Simulation summary

compound & symmetry & system & experiment & theory & remark & volume [Å³ per atom] \\
\hline
ordered Ga$_{1.5}$Al$_{0.5}$NP & Cmm2 & +1.2% biaxial strain in the (001) plane & - & MACE-MPA-0 (machine-learned potential) & - & 15.9 \\
ordered Cd$_{0.5}$Mg$_{0.5}$Te & P3m1 & -1.6% biaxial strain in the (0001) plane & - & PET-MAD-S 1.6 (machine-learned potential) & - & 33.8 \\
MnTe (manganese telluride) & P6$_3$/mmc & - & MnTe (Fm-3m): volume 26.73 Å³/atom (diffraction) & PET-OMat-S (machine-learned potential) & not the ground state & 23.7 \\
IrSi$_2$ & Fm$\bar{3}$m & - & - & r2SCAN & - & 15.3 \\
IrPt$_2$Ni$_5$Si$_8$ & Pm & -2.4% biaxial strain in the (001) plane & - & r2SCAN+rVV10 & - & 12.5 \\
HfZrTi2Si4 & Pm & - & - & PBE & - & 16.3 \\
ordered W$_{0.5}$Mo$_{0.5}$Se$_2$ & P$\bar{3}$m1 & -1% uniaxial strain along [11-20] & - & PBE+D3(BJ) & - & 19.7 \\
Ti$_3$CoPd$_2$Ge$_3$ & Amm2 & +1% uniaxial strain along [100] & - & MACE-MPA-0 (machine-learned potential) & - & 15.1 \\
MoFeCo$_2$P$_2$ & P$\bar{6}$2m & +3% uniaxial strain along [0001] & - & SevenNet-0 (machine-learned potential) & - & 11.7 \\
SiVN2F2 & Pm & - & - & PET-OMat-S (machine-learned potential) & - & 14.0 \\
ZrTiSi2 & Pmmm & at 16 GPa & - & PET-OMat-S (machine-learned potential) & - & 14.6 \\
MoCoNiSi$_6$ & P3m1 & - & - & PBEsol & - & 13.6 \\
GdBiV2O8 & I-4m2 & - & - & PBE & - & 14.4 \\
CsRbSnI6 & F-43m & - & - & r2SCAN+D3(BJ) & - & 43.6 \\
Cu3Au-type MnPt$_3$ & - & at 6 GPa & MnPt3 (Pm-3m) at ambient pressure: volume 14.80 Å³/atom (diffraction) & PBE & - & 14.8 \\
GaAlAsSb & R3m & - & - & r2SCAN+D3(BJ) & - & 25.4 \\
Fe$_6$PtNi & P4/mmm & - & - & PBEsol & - & 11.8 \\
CuGaOTe & P3m1 & at 3 GPa & - & PBE+U & - & 18.3 \\
PbSi$_5$C$_3$Ge$_3$ & P3m1 & - & - & PBE & - & 17.4 \\
wurtzite boron nitride & - & +2% uniaxial strain along [0001] & unstrained BN (F-43m): volume 5.91 Å³/atom (diffraction) & vdW-DF-cx & - & 6.1 \\
CrW$_2$CN$_2$ & Amm2 & -0.5% uniaxial strain along [100] & - & PET-OMat-S (machine-learned potential) & - & 9.8 \\
PbHfO$_2$S & P4/mmm & - & - & optB88-vdW & - & 17.5 \\
zinc-blende copper(I) chloride & - & -0.75% biaxial strain in the (110) plane & unstrained CuCl (F-43m): volume 19.90 Å³/atom (diffraction) & PBE & - & 19.8 \\
ordered Ta$_{0.2}$Nb$_{0.8}$N & R$\bar{3}$m & at 12 GPa & - & MACE-MPA-0 (machine-learned potential) & - & 10.7 \\